{"compound": "ordered Ga0.2Al0.8Sb", "space_group": "Imm2, no. 44", "method": "PET-MAD-S 1.6 (machine-learned potential)", "formation enthalpy [eV/atom]": -0.3}
{"compound": "ordered LiTa0.5Nb0.5O3", "space_group": "R3, no. 146", "method": "SevenNet-0 (machine-learned potential)", "volume per atom [Å³/atom]": 11}
{"compound": "HgZnSeTe", "space_group": "R3m", "system": "Ag substituting for Zn, 1 in 7", "method": "PBEsol", "a-axis length [Å]": 4.313, "length of lattice vector c [Å]": 21.16, "mean dopant–neighbour distance over the 4 closest atoms [Å]": 2.664, "relative change in volume per atom [%]": 0.471}
{"compound": "ordered AlTe0.5Se0.5", "system": "2D sheet", "method": "PBE", "a-axis length [Å]": 3.952, "out-of-plane distance between the outermost atoms [Å]": 5.020}
{"compound": "Al3N2As", "space_group": "Imm2", "system": "(100) surface, 8.2 Å film", "method": "PBE", "ionisation energy [eV]": 5.2}
{"compound": "LiZnN", "space_group": "F-43m", "system": "(110) surface, 7.0 Å film", "method": "PBE", "surface energy γ [J m-2]": 0.9}
{"compound": "CsGeI3", "space_group": "P4/mbm, no. 127", "method": "PBE", "D_calc [g/cm³]": 4.497, "mean nearest-neighbour (NN) spacing [Å]": 3.222, "a-axis length [Å]": 8.456, "length of lattice vector c [Å]": 6.055, "average distance d_avg from Ge to the 6 nearest atoms [Å]": 3.009}
{"compound": "rock-salt TiN", "space_group": "Fm-3m", "system": "(001) surface, 8.5 Å film", "method": "PBE", "surface energy γ [J m-2]": 1.3}
{"compound": "Mg2Zn3SeTe4", "space_group": "Cm", "method": "PBE+D3(BJ)", "computed largest eigenvalue gap in the neighborhood of the Fermi level [eV]": 0.620, "computed electronic gap between occupied and empty levels [eV]": 0.620}
{"compound": "Ge2SSe", "space_group": "P21/m", "system": "sheet, 1 layer", "method": "rev-vdW-DF2", "effective mass of electrons [m_e]": 0.28}
{"compound": "ScMnAu4(010) surface", "space_group": "C2/m, no. 12", "system": "5.4-Å-thick slab", "method": "MACE-MPA-0 (machine-learned potential)", "surface energy γ [J m-2]": 1.2}
{"compound": "orthorhombic tridymite (SiO2)", "space_group": "C222_1, no. 20", "experimental value": "volume 15.08 Å³/atom (diffraction)", "method": "PBEsol", "volume per atom [Å³/atom]": 15}